First-principles data

| Compound | Symmetry | Case | Functional | Remark | Result | measured |
|---|---|---|---|---|---|---|
| PdTi2N | P63/mmc, #194 | - | PET-MAD-S 1.6 (machine-learned potential) | - | formation energy -1.30 eV/atom | - |
| CoSI | C2/m, #12 | 2D slab, 2-layer stack | HSE06 | - | calculated smallest direct gap 1.757 eV | - |
| ordered Sn0.1Ge0.9 | Cm, #8 | In-on-Ge substitution (In_Ge) (site 4 of 5), 1/27 substitution | GAM | - | density of states within about 0.4 eV of the Fermi level 0.146 states/eV per atom | - |
| Ni5Pt2 | I4/mmm, #139 | - | SevenNet-l3i5 (machine-learned potential) | - | lowest optical phonon at the zone centre (negative if imaginary) 40.44 cm⁻¹ | - |
| LiFeSn2O6 | C2/c | (001) surface, 11.0 Å film | r²SCAN | not the ground state | surface energy 1.19 J/m2 | - |
| Ga5N3Se3 | Pmm2, #25 | - | r²SCAN | - | volume 16.3 Å³/atom | - |
| Ti2ZrHf3S4Se8 | P1, #1 | - | rVV10 | - | formation energy -1.34 eV/atom | - |
| Cr2La3N6 | I4/mmm, #139 | (1 0 1) surface plane, 11.2 Å thick | vdW-DF | - | work function 3.39 eV | - |
| Sc3InO2 | Pmmn | Ge substituting for In, 1 in 4 | HSE06 | - | substitution energy 0.16 eV | - |
| CuMoTiHf | P4mm, #99 | (1 1 0) surface plane, 9.1 Å thick | r2SCAN+SOC | - | surface energy 2.11 J/m2 | - |
| NiMnS4 | - | 2D slab | HSE06 | - | largest spin moment on one atom 3.336 μB | - |
| Sn2Ni3Zr2 | R3m, #160 | - | HSE06 | - | density of states within about 0.2 eV of the Fermi level 0.255 states/eV per atom | - |
| In2ZnS4 | R3m, #160 | 2D slab, 1 ML | rVV10 | - | calculated band gap 0.00 eV | In2ZnS4 (P63mc): band gap 2.98 eV (nanostructure, 4 layers, micro-absorption edge) |
| RbAgInCl6 | C2 | (100) surface, 10.4 Å film | HSE06 | - | calculated band gap 0.00 eV | - |
| CuNi2Hf | I4/mmm, #139 | (1 0 0) surface plane, 7.5 Å thick | mBEEF | doubtful: it includes the strain energy of another functional's geometry | surface energy 2.17 J/m2 | - |
| Au3Ag2 | I4/mmm | (110) surface, 4.0 Å film | PBEsol | doubtful | work function 5.10 eV | - |